{"compound": "FePd4Co4", "space_group": "#12", "method": "hybrid DFT (HSE06)", "computed band gap [eV]": 0.00}
{"compound": "C5H6N2O4", "space_group": "#2", "system": "(010) biaxial strain, ε = +1%", "method": "r²SCAN+D3(BJ)-ATM", "computed band gap [eV]": 3.58}
{"compound": "La3TiO4Cl5", "space_group": "#62", "system": "(100) biaxial strain, ε = -2%", "method": "DFT (r2SCAN)", "computed band gap [eV]": 3.98}
{"compound": "Mn4FePtNi4", "space_group": "#99", "system": "+1.6% equibiaxial strain in (001), other strain components zero", "method": "hybrid DFT (HSE06)", "computed band gap [eV]": 0.00}
{"compound": "ordered MnSe0.5Te0.5", "space_group": "#59", "system": "same cell size and shape as Cd2SeTe", "method": "DFT (r2SCAN)", "computed band gap [eV]": 0.00, "measured": "MnSe0.5Te0.5 (alloy, P63mc): band gap 2.7 eV (film, UV-visible optical transmission)"}
{"compound": "CoPtIr2Ge2Si6", "space_group": "#6", "system": "(001) biaxial strain, ε = -3%", "method": "MS-PBEl", "computed band gap [eV]": 0.00}
{"compound": "Cs3ClBr2", "space_group": "P-3m1", "method": "SOGGA11-X", "computed band gap [eV]": 6.72}
{"compound": "Y2Ni2Zn", "space_group": "#71", "system": "shear strain of +0.75% between the [100] and [010] directions", "method": "DFT (LDA)", "computed band gap [eV]": 0.00}
{"compound": "Ca2RuCoSn4", "space_group": "#38", "system": "(001) biaxial strain, ε = +1%", "method": "HISS+SOC", "computed band gap [eV]": 0.00}
{"compound": "ZnAl4As4Te", "space_group": "R3m", "method": "DFT (PBEsol)", "computed band gap [eV]": 1.09}
{"compound": "In5AlP2As4", "space_group": "#99", "system": "uniaxial [110] strain of -1%", "method": "WC", "computed band gap [eV]": 0.00}
{"compound": "SnW2O8", "space_group": "#164", "method": "HSE06+D3(BJ)", "computed band gap [eV]": 5.67}